Experimentally, AgCNO (Cmcm) has an optical gap of 4.0 eV (optical). At the DD-r2SCANH+SOC level, AgCNO (#63) shows a calculated energy band gap of 4.07 eV. According to HSE12s, SSn5Te4 (#44) has a calculated energy band gap of 0.00 eV.